DFT results

GGA-PBE gives VCo2Sn (space group Fm-3m) a mean atomic volume of 13.6 Å3/atom. Experiment gives it a volume of 13.46 Å³/atom (diffraction).
GGA-PBE predicts that trigonal SiGe (11-20) (space group #164) (film thickness: 5.9 Å, termination: H) has a surface energy referenced to the bulk and molecular H2 of 0.225 J/m².
PW91 predicts that monoclinic CdSnO3 (space group #12) (remark: doubtful) has a harmonic mean of the directional hole effective masses of 1.466 m0.
GGA-PBEsol gives orthorhombic Ta2O5 (010) (space group #65) (13.0 Å thin film) a mean nearest-neighbor separation of 1.930 Å, a slab thickness between the outermost nuclei of 11.01 Å and a shortest interatomic distance of 1.881 Å.
GGA-PBE gives YSc2Al2N5 (space group Immm) (remark: doubtful: it includes the strain energy of another functional's geometry) a formation energy from the elements of -1.36 eV atom⁻¹.
DFT-LDA gives the (001) surface of Co2GeSi (space group P21) (4.5 Å film) a workfunction of 4.89 eV.
GGA-PBE gives monoclinic AlNbO4 (100) (space group #12) (5.8 Å thin film) an electron affinity of 3.90 eV.
PET-OMat-S (machine-learned potential) gives orthorhombic Sc3Al2N5 (space group #71) a Debye temperature derived from elastic moduli of 895.5 K.